rutile platinic oxide
functional: r²SCAN
calculated density: 11.54 g/cc
cohesive energy: 4.37 eV/atom
DOS at the Fermi level: 0.274 per eV per atom
experiment: PtO2 (P-3m1): density = 10.2 g/cm³

ErSc₄SbAs₄ (space group I4/m), face: (0 0 1)
functional: r²SCAN
average surface energy of the equilibrium crystal shape: 0.66 J m⁻²
relative area of the most exposed facet family in the Wulff construction: 63 %
ECS flatness: 1.17
particle elongation (Gibbs–Wulff construction): 1
Wadell sphericity of the Wulff polyhedron: 0.80
formation energy E_f of 5 nm NPs: -1.354 eV/atom

cinnabar-type HgSe (space group P3121)
functional: r2SCAN+rVV10
modulus of rigidity: 14 GPa
elastic modulus (E): 36 GPa
experiment: HgSe (F-43m): shear modulus = 14.8 GPa (isotropic average of measured elastic constants)

Ti₃O (space group P-31c)
functional: r2SCAN+rVV10
mean atomic volume: 13.4 Å³ per atom
experiment: volume = 13.72 Å³/atom (diffraction)

Y₅Ru₂O₁₂ (space group C2/m)
functional: r²SCAN
theoretical band gap: 1.26 eV

YMnB₂ (space group Pnma), j: 0.95, double counting: fixed, kelvin: 600
functional: r2SCAN+DMFT at 600 K with J = 0.95 eV and a fixed double counting
percentage of magnetic-ion-derived states at the poorer edge of the DMFT gap E_g, reported as 0 if E_g is zero or set by a wide band: 0.00 %

SrCoAl2 (space group Cmcm)
functional: r²SCAN
mean atomic volume: 20.9 Å³ per atom

Ca₃YS₄ (space group Pmmm)
functional: r²SCAN
mean atomic volume: 22.3 Å³ per atom

K₄NaInS₄ (space group I222)
functional: derived from HSE06, and from the study of self-trapping (r2SCAN+rVV10, with the carrier's self-interaction removed), with any spin-orbit correction
theoretical bandgap with any SOC correction, minus the depth of the hole polaron level: 2.15 eV

PbTi₁₅O₃₂ (space group P-4m2)
functional: r²SCAN
calculated density: 4.25 g/cc
energy above the convex hull of competing phases: 20 meV atom⁻¹
cohesive energy: 6.58 eV/atom

ZnWN₂ (space group P6₃/mmc)
functional: r2SCANh
theoretical band gap: 1.00 eV

(01-12) Ca₂PbZrO₆ surface (space group R3)
functional: r²SCAN
γ_surf: 1.05 J m⁻²

Nb₂Mo₃Ni₇P₁₁S₂ (space group P3m1)
functional: r²SCAN
energy above the convex hull of competing phases: 28 meV atom⁻¹
cohesive energy: 4.89 eV/atom
DOS at the Fermi level: 0.36 per eV per atom

RuAlSb (space group Cmce), Vac_Al⁰ center, Al-rich
functional: r2SCAN+rVV10
formation energy E_f: 1.35 eV

NbVO₄ (space group P2₁/c)
functional: r2SCAN+U
modulus of rigidity: 102 GPa
elastic modulus (E): 264 GPa

(31-1) K₂CaSnO₄ surface (space group C2/m)
functional: r²SCAN
r²SCAN adsorption energy E_ads of molecularly adsorbed H₂: -0.09 eV

Mn₂ThU₇N₁₆ (space group Amm2)
functional: r²SCAN
formation energy per atom: -1.47 eV/atom

Lu₂GeO₅ (space group Pnnm)
functional: HSE06
formation energy per atom: -2.95 eV/atom

LiCr₄N₅ (space group R-3m)
functional: r²SCAN
formation energy per atom: -0.73 eV/atom

Li₁₅CuAl₁₆O₃₂ (space group R-3m)
functional: HSE06
formation energy per atom: -2.77 eV/atom

(102) Li₃Ag₉Te₂ surface (space group P2₁/m)
functional: r²SCAN
work function Φ: 3.79 eV

VRh₄Zn₄Ga (space group Amm2)
functional: r²SCAN
calculated density: 9.78 g/cc
energy above the convex hull of competing phases: 81 meV atom⁻¹
cohesive energy: 3.97 eV/atom
DOS at the Fermi level: 0.49 per eV per atom

Zr₂Co₃Sn₂ (space group P-4m2), elements: metals
functional: r²SCAN
remark: another defect is cheaper
formation energy E_f of the most favorable swap defect between two different elements: 2.78 eV

(010) Nd₂Rh₂Al surface (space group Cmce)
functional: RPBE
remark: on (010), next to Al and Nd
dissociation barrier of adsorbed N₂ (RPBE): 1.38 eV
dissociative adsorption barrier of gas-phase N₂ (RPBE): 0.68 eV
DFT-RPBE energy of side-by-side N₂ dissociation products: -1.25 eV
N₂ dissociation TS energy (RPBE): 0.68 eV